First-principles data

Experiment gives HgS (phase not stated) an ionisation energy of 5.9 eV (photoelectric threshold). When the (110) surface of beta-HgS in F-43m (4.2 Å film) is calculated with DFT (r2SCAN), the ionisation energy is 5.75 eV.
We ran DFT (PBE) on the (11-20) surface plane of potassium titanium selenide (KTiSe2) in R3m (3.7 Å film) and found that its theoretical VBM–CBM gap is 0.35 eV.
We ran GLLB-SC on alpha-molybdenum trioxide in Pnma and found that its directionally averaged hole effective mass (harmonic mean) is 1.787 m_0.
We ran DFT (PBE) on ordered YTa0.5Nb0.5O4 in P1 and found that its formation enthalpy is -3.12 eV per atom.
When a neutral N_{i} center in yttrium scandium nitride (YSc5N6) in C2/m (24-atom cell, from the pure elements) is calculated with DFT (PBEsol) (remark: doubtful: it includes the strain energy of another functional's geometry), the E_f is 2.07 eV.
When a N_{O} center (site 1 of 2) in cesium tantalum oxide (Cs3TaO8) in I-42m (1 in 16) is calculated with PBE0@PBE, the theoretical maximum gap around the Fermi energy is 4.161 eV, the theoretical E_gap (HOMO-LUMO) is 4.161 eV, the total spin magnetic moment of the cell is 1 μB and the maximum spin magnetic moment on a single atom is 0.242 μB.
When a neutral Cd-on-Li antisite (site 2 of 4) in Li4PdCdIn2 in R3m (32-atom cell, from the pure elements) is calculated with AM05, the E_f is 0.10 eV.
We ran DFT (PBEsol) on a (001) film of MgHg2 (about 14 Å thick (on the ordered crystal's own axes), with Pb for the outermost Hg) and found that its D(E) averaged from about 0.2 eV below to about 0.2 eV above EF is 0.342 states/eV per atom.
Experimentally, ZnTe (P63mc) has a band gap of 2.3 eV (nanostructure, micro-photoluminescence of single nanowires at room temperature). When the (10-10) surface of wurtzite ZnTe in P63mc (7.5 Å film) is calculated with HSE06@PBE, the theoretical VBM–CBM gap is 2.54 eV.
We ran PET-OMat-S (machine-learned potential) on iron ruthenium zinc germanide (FeRuZnGe) in I4/mmm and found that its Hill shear modulus is 42.93 GPa, its Young's modulus (Voigt–Reuss–Hill average) is 116.5 GPa and its highest zone-center phonon frequency of the computed cell is 252.0 cm⁻¹.
When PbSi2Ge3 in I-4m2 is calculated with DFT (PBE) (remark: without LO-TO splitting), the highest-frequency Γ mode without LO–TO splitting is 360 cm⁻¹.
When intermetallic AuCo3Sn4 in P2/m is calculated with PET-OMat-S (machine-learned potential), the Debye temperature from elastic wave velocities is 252.9 K.
When ordered Cd0.5Mg0.375Hg0.125S0.5Se0.5 in P3m1 is calculated with PET-OMat-S (machine-learned potential), the elastic modulus C44 is 14.38 GPa, the highest zone-center phonon frequency of the computed cell is 318.9 cm⁻¹ and the enthalpy of mixing ΔH_mix from the P3m1 end members CdMgSSe and CdHgSSe is 1.077 meV per atom.
We ran DFT (r2SCAN) on a neutral B_{Fe} center in calcite-type iron borate (40-atom cell, from the pure elements) and found that its E_f is 0.65 eV.
We ran HSE06@PBE on a slab model of the (100) surface of HfO2 (hafnium oxide) (about 9 Å thick, with Sn for the outermost Hf) and found that its theoretical direct band gap is 2.205 eV.
We ran PBE+D3(BJ) on a sheet of In2TeSe in R3m (1 layer) (remark: doubtful) and found that its conduction band minimum below the vacuum level is 4.12 eV.